Compound, Space group, Case, Functional, Remark, Result, experimental value
Al5SeP4, No. 166, -, PET-MAD-S 1.6 (machine-learned potential), -, bulk modulus B_0 100 GPa, -
silver thiophosphate, No. 31, -1.2% [010] uniaxial strain, r2SCAN, -, volume 21.4 Å3/atom, unstrained Ag3PS4 (Pmn21): volume = 21.32 Å³/atom (diffraction)
Sc2BiSe, R3m, -, rSCAN, doubtful: it includes the strain energy of another functional's geometry, formation energy per atom -1.24 eV/atom, -
A15 V3Co, -, -1% [001] uniaxial strain, TASK, -, "near-Fermi-level density of states (DOS, window half-width ≈ 0.2 eV) 0.593 states/eV per atom", -
Sr2MgS3, No. 164, -, DD-PBE0, -, theoretical bandgap 3.73 eV, -
HgMg2Te3, No. 44, -, SG4, without LO-TO splitting, highest-frequency Γ mode without LO–TO splitting 252 cm^-1, -
MAX-phase Zr2InN, -, biaxially strained by +0.8% in the (0001) plane, r²SCAN+rVV10, -, "near-Fermi-level density of states (DOS, window half-width ≈ 0.2 eV) 0.407 states/eV per atom; energy relative to the unstrained structure 1.560 meV atom⁻¹; mean in-plane stress σ_∥ (positive = tensile) 1.907 GPa", -
CH4N2Te, P21212, at 0.5 GPa, LDA, -, electron effective mass m* 1.34 mₑ, -